Calculated properties

## orthorhombic osmium diboride (Pmmn, #59), biaxial ε_∥ = -1%, (001) plane
HSE results
volume: 8.9 Å³/atom
measured: unstrained OsB2 (Pmmn): volume 9.14 Å³/atom (diffraction)

## CdSrS2O8 (P-3m1, #164)
HSE results
volume: 14.6 Å³/atom

## ordered Ga0.6Al0.4Bi (I-4m2, #119)
r2SCAN+SOC results
volume: 32.4 Å³/atom

## SnHfSe2Te2 (C2/m, #12), biaxial ε_∥ = +1%, (100) plane
r2SCAN+D3(BJ) results
remark: doubtful: it relaxed to a cell whose proportions differ from the given one's by over 8%
volume: 29.9 Å³/atom

## InRbSe (Cmcm, #63), uniaxially strained by +2% along [010]
vdW-DF2 results
volume: 39.8 Å³/atom

## BiMgK (P4/nmm, #129), pressure: 8 GPa
GGA-PBEsol results
volume: 26.5 Å³/atom

## Te2Se (R3m, #160), biaxial ε_∥ = -1%, (0001) plane
DFT-LDA results
volume: 29.0 Å³/atom

## InSiS3 (P-31m, #162)
r2SCAN+D4 results
volume: 22.0 Å³/atom

## skippenite (Bi2Se2Te)
optB86b-vdW results
volume: 30.7 Å³/atom
measured: volume 29.43 Å³/atom (diffraction)

## Mn6Co3MgO16 (P3m1, #156)
GGA-PBEsol results
remark: not the ground state; doubtful
volume: 9.9 Å³/atom

## NbW2B2 (P4/mbm, #127)
MS1 results
volume: 11.8 Å³/atom

## Pt10RhIr (I4/mmm, #139)
HSE results
volume: 14.9 Å³/atom

## L12 Co3Cr
r²SCAN results
volume: 10.8 Å³/atom

## Al4GaAs4P (I-4m2, #119)
GFN1-xTB (tight binding) results
volume: 22.0 Å³/atom

## Ca6SiGeO2 (Imm2, #44), pressure: 2 GPa
SevenNet-l3i5 (machine-learned potential) results
volume: 20.7 Å³/atom

## ZrRuTe (F-43m), +2.4% uniaxial strain along [111]
revTPSS results
volume: 20.6 Å³/atom